Calculated properties

CsAgZnSe2 (space group I-4m2, no. 119) / HSE / calculated band gap: 1.64 eV
Hf4CF3 (space group Pm-3m, no. 221) / SevenNet-l3i5 (machine-learned potential) / longitudinal speed of sound in a polycrystal: 4.104 km/s / transverse speed of sound in a polycrystal: 1.546 km/s / elastic Debye temperature: 222.2 K
AsRhF6 (space group R-3, no. 148) / GGA-PBEsol (remark: without LO-TO splitting) / highest zone-center phonon frequency: 527 cm-1
LuScO2BrCl (space group Pmm2, no. 25) / r²SCAN (remark: doubtful: it includes the strain energy of another functional's geometry) / formation energy: -3.22 eV/atom
LiFeZrSnO6 (space group R3) / mBJ (remark: not the ground state) / calculated band gap: 2.34 eV
Au2HgSiS2Se2 (space group Fmm2, no. 42) / HSE / mean electron effective mass: 0.09 m_e
skippenite (Bi2Se2Te) (space group R-3m), at 1.5 GPa / HSE06+D3(BJ) / calculated smallest direct gap: 0.986 eV; vs experiment: Bi2Se2Te (alloy, R-3m) at ambient pressure: band gap = 0.25 eV (ARPES at 10-80 K)
Ni2AgGa2 (space group P-3m1) / PBEsol+SOC / calculated band gap: 0.00 eV
CaSnTe2 (space group P4/mmm, no. 123), (001) in-plane biaxial strain of -1.5% / revTPSS / energy relative to the unstrained cell: 5.589 meV/atom / mean in-plane stress, positive in tension: -1.900 GPa
NbPt2Zn3 (space group P4/mmm, no. 123) / GGA-PBEsol / resistivity times mean free path, ρλ (in the basal plane): 13.57 10⁻¹⁶ Ω m² / resistivity times mean free path, ρλ (along c): 17.93 10⁻¹⁶ Ω m² / Poisson's ratio (Hill average): 0.337 / longitudinal speed of sound in a polycrystal: 4.601 km/s / transverse speed of sound in a polycrystal: 2.283 km/s / elastic Debye temperature: 312.8 K
Ba2Ag2CoO2Se2 (space group I4/mmm, no. 139) / rVV10 / density of states within about 0.2 eV of the Fermi level: 0.444 states/eV per atom / spin polarisation near the Fermi level: -73.27 % / largest spin moment on one atom: 1.967 μB; vs experiment: ordered moment = 3.97 μB (for Co, 5 K, powder neutron diffraction)
cubic InN, at 7.5 GPa / r2SCANh / calculated band gap: 0.64 eV; vs experiment: InN (zincblende, F-43m) at ambient pressure: band gap = 0.61 eV (direct)
PtRhAl2 (space group I4/mmm, no. 139) / r²SCAN / resistivity times mean free path, ρλ (in the basal plane): 18.01 10⁻¹⁶ Ω m² / resistivity times mean free path, ρλ (along c): 6.438 10⁻¹⁶ Ω m²
ordered W0.5Mo0.5Si (space group P21/m, no. 11) / GGA-PBEsol (remark: doubtful) / electron-phonon coupling constant λ: 0.101 / electrons' mean free path at 300 K: 27.10 nm
LaNiPtGa (space group R3m, no. 160) / r2SCAN+rVV10 / density of states within about 0.2 eV of the Fermi level: 0.596 states/eV per atom
AgGeSiAs3 (space group P1, no. 1) / HSE / volume: 23.1 Å³/atom